DFT results

alpha-BeO, +5.4% shear strain between [11-20] and [0001] by DD-RSH-CAM -> calculated minimum vertical band gap 11.53 eV [experiment: unstrained BeO (wurtzite, P63mc): band gap = 10.6 eV]
HfTi₃Ge₂C₆ (P3m1) by DFT (LDA) -> calculated minimum vertical band gap 0.931 eV
Zn6S2Se3Te (P3m1) by DFT (LDA) (remark: doubtful: the gap is so narrow that the bands may be crossed or inverted) -> calculated minimum vertical band gap 0.143 eV
ZnCdTe2 (Pmc21) by optB88-vdW -> calculated minimum vertical band gap 0.736 eV
CaPb₂Br₆ (R3̄m) by SOGGA -> calculated minimum vertical band gap 2.543 eV
Mg₃ZnSTe₃ (R3m), on the lattice of Cd3ZnSTe3 by B1WC -> calculated minimum vertical band gap 2.144 eV
CsRbNaAlH₆ (F4̄3m), +1% biaxial strain in the (001) plane by hybrid DFT (HSE06) -> calculated minimum vertical band gap 3.555 eV
R-Nb₂O₅, -2% uniaxial strain along [010] by DFT (r2SCAN) -> calculated minimum vertical band gap 3.317 eV [experiment: unstrained Nb2O5 (orthorhombic, Pbam): band gap = 3.5 eV]
InGaS₂Se (Cm), +2.25% biaxial strain in the (001) plane, other dimensions held by DD-RSH-CAM -> calculated minimum vertical band gap 1.940 eV
BaSr₃Mg₂As₄ (Cm), on the lattice of BaSr3Mg2P4 by GW (G0W0@r²SCAN) -> calculated minimum vertical band gap 1.981 eV
Mg₃ZnO₄ (Pmm2), at 12 GPa by hybrid DFT (HSE06) -> calculated minimum vertical band gap 4.979 eV
PCl₂Br (P1), on the lattice of AsCl2Br by GW (G0W0@r²SCAN) -> calculated minimum vertical band gap 4.542 eV